Task: estimate the LDA result for SrCd2Al3 in #191.
Answer: density of states N(E) averaged over approximately EF ± 0.2 eV 0.435 states/eV per atom

Q: What does HSE06 give for AgAlSeS in #24?
A: The maximum zone-centre vibrational frequency of the computational cell is 429.9 cm-1 and the formation energy referenced to the I-42d phases of AgAlSe2 and AgAlS2 is 5.573 meV/atom.

Task: estimate the PBEsol result for SrLaAsS in R3m.
Answer: elastic modulus C13 39.12 GPa, elastic modulus C33 87.40 GPa, elastic modulus C44 44.09 GPa, VRH Poisson's ratio 0.242, longitudinal sound velocity vl (polycrystalline) 4.622 km/s and polycrystalline transverse sound velocity 2.695 km/s

Task: estimate the HSE06 result for Pb2ZnSeS2 in #15.
Answer: E_f -0.55 eV atom⁻¹

Task: estimate the LDA result for 4H-ZnS in #186 (-2% uniaxial strain along [11-20]).
Answer: atomic volume 18.6 Å³ per atom
Measurements on unstrained ZnS (4-layer polytype, P63mc) find a volume of 19.81 Å³/atom (diffraction).

Q: What does HSE06 give for ZrTi5C6 in #123 (remark: doubtful: it includes the strain energy of another functional's geometry)?
A: The E_f is -0.97 eV atom⁻¹.

Q: What does LDA give for dhcp Pd in #194?
A: The atomic volume is 14.2 Å³ per atom.
In the lab, Pd (Fm-3m) shows a volume of 14.75 Å³/atom (diffraction).

Task: estimate the PBEsol result for Ti2TaAl9 in #69.
Answer: density of states N(E) averaged over approximately EF ± 0.4 eV 0.351 states/eV per atom, G_VRH 100.3 GPa, E_VRH 235.6 GPa, VRH Poisson's ratio 0.175, longitudinal sound velocity vl (polycrystalline) 7.426 km/s and polycrystalline transverse sound velocity 4.660 km/s

Task: estimate the PBEsol result for Cs2LiAlF6 in P-3m1 (on the lattice of Cs2LiRhF6).
Answer: lowest Γ-point phonon frequency excluding acoustic modes (imaginary reported as negative) 33.76 cm-1, average ε∞ 2.179, zero-frequency electronic refractive index (directional average) 1.476 and birefringence Δn (ne − no) -0.017

Q: What does PBEsol give for RuPb2 in I4/mcm (at 1.5 GPa)?
A: The density of states N(E) averaged over approximately EF ± 0.2 eV is 0.865 states/eV per atom.

Task: estimate the HSE06 result for Ca2SF2 in #164.
Answer: calculated Eg (direct) 4.792 eV

Task: estimate the r²SCAN result for Rb2CuAuC4 in #47.
Answer: calculated Eg (direct) 1.917 eV

Q: What does PBEsol give for CdZn2S2Se in #36 (remark: doubtful)?
A: The average lattice thermal conductivity at 300 K is 8.841 W/mK and the average lattice thermal conductivity of the isotopically pure crystal at 300 K is 9.125 W/mK.

Q: What does PET-OMat-S (machine-learned potential) give for Zr8Sn3Ge in #89?
A: The lowest Γ-point phonon frequency excluding acoustic modes (imaginary reported as negative) is 80.22 cm-1.

Task: estimate the r²SCAN result for TiNbTaC3 in #44.
Answer: atomic volume 10.9 Å³ per atom

Q: What does OFR2 give for CdO in #194?
A: The calculated electronic band gap is 0.00 eV.
In experiments on CdO (phase not stated), the band gap is 0.84 eV (100 K, indirect, thermoreflectance).